GaInMg<sub>2</sub> in Fm-3m / DFT (r2SCAN) / volume: 21 Å³ per atom
Pd<sub>2</sub>Pt in Immm / DFT (PBEsol) / volume: 15 Å³ per atom
KSr3Cu4 in P-6m2 / DFT (r2SCAN) / volume: 32 Å³ per atom
Ba2SrTaO5(OH) in P1 / DFT (r2SCAN) / volume: 15 Å³ per atom
CsPbF3 in Amm2 / r²SCAN+rVV10 / volume: 22 Å³ per atom [experiment: CsPbF3 (Pm-3m): volume 22.12 Å³/atom (diffraction)]
beta-AuTi<sub>3</sub> / DFT (r2SCAN) / volume: 16 Å³ per atom [experiment: volume 16.54 Å³/atom (diffraction)]
Cs2ZnO2 in I4/mmm / DFT (r2SCAN) / volume: 27 Å³ per atom
Ga<sub>3</sub>In<sub>5</sub> in I4/mcm / DFT (r2SCAN) / volume: 24 Å³ per atom
ClF<sub>3</sub>I<sub>2</sub>Rb<sub>2</sub> in Pm / r²SCAN+rVV10 / volume: 29 Å³ per atom
Cd<sub>2</sub>MgY<sub>2</sub> in I4/mmm / DFT (PBE) / volume: 26 Å³ per atom
Ag<sub>2</sub>BaBi<sub>2</sub> in P4/nmm / DFT (r2SCAN) / volume: 29 Å³ per atom
olivine GeMg<sub>2</sub>O<sub>4</sub> / r²SCAN+rVV10 / volume: 11 Å³ per atom [experiment: GeMg2O4 (Fd-3m): volume 10.01 Å³/atom (diffraction)]
PbGaI5 in P4/n / DFT (r2SCAN) / volume: 45 Å³ per atom
LaPbSe in P4/nmm / DFT (r2SCAN) / volume: 30 Å³ per atom
RbCu3Cl4 in C2 / r²SCAN+rVV10 / volume: 23 Å³ per atom
CCl<sub>4</sub>Lu<sub>2</sub>N<sub>2</sub> in C2/m / r²SCAN+D4 / volume: 26 Å³ per atom
Al<sub>3</sub>Li<sub>2</sub>Sn in P4/mmm / DFT (r2SCAN) / volume: 18 Å³ per atom
Cl<sub>3</sub>Ge<sub>2</sub>I in P2<sub>1</sub>/m / r²SCAN+rVV10 / volume: 28 Å³ per atom
Al<sub>3</sub>CaMgNi in Cmcm / DFT (r2SCAN) / volume: 19 Å³ per atom
Cl<sub>3</sub>GaSr in R3c / r²SCAN+rVV10 / volume: 31 Å³ per atom
AlPd<sub>2</sub>Y in Fm-3m / DFT (PBEsol) / volume: 17 Å³ per atom
Fe2PdGe in P4/mmm / DFT (r2SCAN) / volume: 13 Å³ per atom
Li3La3W2O12 in P1 / DFT (r2SCAN) / volume: 12 Å³ per atom
GeP<sub>2</sub>S<sub>6</sub>Sr in P2<sub>1</sub> / r²SCAN+rVV10 / volume: 23 Å³ per atom